Q: What does WC give for columbite-type tin(IV) oxide?
A: The CBM effective mass is 0.17 mₑ.
Experimentally, SnO2 (P42/mnm) has an electron mass of 0.3 m_e (density-of-states).

Task: estimate the HSE result for triiron boride (Fe3B) in Pnma (+0.5% uniaxial strain along [001]).
Answer: net magnetic moment μ 1.98 μB per atom

Task: estimate the r²SCAN result for MoSiGe in P3212 (+0.75% biaxial strain in the (11-20) plane).
Answer: cell volume per atom 14.3 Å^3/atom

Task: estimate the HSE result for HfCr4In3 in P4/mmm (remark: doubtful: it relaxed to a cell whose proportions differ from the given one's by over 8%).
Answer: C13 68.66 GPa, C33 82.01 GPa, C44 64.44 GPa, maximum local spin moment 4.152 μB, ν_VRH 0.327 and vL (polycrystal) 3.781 km/s

Q: What does HSE give for Ta4Pd3Au in Pm (-0.5% biaxial strain in the (100) plane)?
A: The calculated band-gap energy is 0.00 eV.

Q: What does r²SCAN give for Rb2GeBr2I2 in I4/mmm (-2% biaxial strain in the (001) plane)?
A: The directional harmonic mean hole mass ⟨1/mh*⟩⁻¹ is 0.133 mₑ, the strain-induced change in total energy is 4.972 meV atom⁻¹ and the average in-plane stress (tensile positive) is -1.028 GPa.

Q: What does r2SCAN+rVV10 give for Sr2MnGe2OS6 in P-421m (spins alternating (100) planes)?
A: The cell volume per atom is 23.2 Å^3/atom.
When Sr2MnGe2OS6 (P-421m) is measured, the volume is 23.42 Å³/atom (293 K, diffraction).

Q: What does HLE17 give for In3Y4BN8 in P3m1 (at 5 GPa)?
A: The CBM effective mass is 0.14 mₑ.

Task: estimate the DFT-LDA result for W5CoRu5Pt in Imm2 (remark: doubtful: it includes the strain energy of another functional's geometry).
Answer: E_form 0.00 eV per atom

Task: estimate the r²SCAN result for Rb3SbO4 in Imm2.
Answer: CBM effective mass 0.46 mₑ

Q: What does PBEsol+DMFT give for Ti4CrC2N3 in I4mm (remark: not the ground state)?
A: The max. long-lived d moment (PM state) is 1.193 μB, the largest instantaneous d-shell magnetic moment is 2.170 μB and the m*/m_band is 2.073.

Task: estimate the r²SCAN result for Pb2Cd2SnSe5 in P-1 (at 1 GPa).
Answer: a-axis lattice constant 7.270 angstrom, unit-cell parameter b 8.346 angstrom, unit cell dimension c 9.394 angstrom, density ρ 7.362 g/cc, ⟨dNN⟩ 2.876 angstrom and shortest Sn–neighbor distance in the first coordination shell 2.898 angstrom

Q: What does GGA-PBEsol give for MnCr3Te4 in P-42m?
A: The density ρ is 5.918 g/cc, the ⟨dNN⟩ is 2.616 angstrom, the a-axis lattice constant is 5.669 angstrom, the unit cell dimension c is 6.297 angstrom and the d_avg (Cr site to first-shell neighbours) is 2.686 angstrom.

Task: estimate the HSE result for Ca2LuCo7P3 in I-4m2 (remark: doubtful: the cell isn't fully relaxed).
Answer: cell volume per atom 16.3 Å^3/atom

Task: estimate the rev-vdW-DF2 result for MnMoIr6 in P-6m2 (spins up-up-down).
Answer: net magnetic moment μ 0.12 μB per atom

Task: estimate the r²SCAN result for Cs2CdTe2 in Ibam.
Answer: calculated band-gap energy 2.43 eV

Task: estimate the DFT-LDA result for cubic potassium metatantalate.
Answer: ν_VRH 0.246, vL (polycrystal) 7.446 km/s, S-wave velocity of the polycrystalline material 4.324 km/s and Debye temperature derived from elastic moduli 616.6 K
In experiments on it, the Poisson's ratio is 0.27 and the Debye temperature is 311 K (single crystal).

Q: What does r²SCAN give for β-germanium(II) telluride (at 8 GPa)?
A: The cell volume per atom is 23.6 Å^3/atom.
As measured, GeTe (Fm-3m) at ambient pressure has a volume of 26.81 Å³/atom (diffraction).

Task: estimate the r²SCAN result for CaRhO6Br in P312 (+2.4% biaxial strain in the (0001) plane).
Answer: cell volume per atom 12.7 Å^3/atom

Q: What does rev-vdW-DF2 give for Sc2CF2 in R-3m (+1.5% shear strain between [11-20] and [0001]) (remark: doubtful: the result may have an error that comes from the set-up or the analysis)?
A: The CBM effective mass is 0.66 mₑ.

Task: estimate the PET-OMat-S (machine-learned potential) result for InB3Al4N8 in R3m.
Answer: E_form -0.78 eV per atom

Task: estimate the MN12-SX result for gallium monosulfide (GaS) in R-3m (+2% biaxial strain in the (10-10) plane, other dimensions held).
Answer: calculated Eg (direct) 2.488 eV
When GaS (3-layer polytype, R-3m) is measured, the band gap is 2.55 eV (film, room-temperature photoluminescence).

Q: What does MS2 give for Ti2MnIn in P4/mmm (at 8 GPa)?
A: The near-Fermi-level density of states (DOS, window half-width ≈ 0.2 eV) is 0.348 states/eV per atom and the mean Fermi velocity ⟨vF⟩ is 2.729 10⁵ m/s.

Q: What does PET-OMat-S (machine-learned potential) give for ZrSi5Ge6 in C222?
A: The bulk elastic modulus is 65 GPa.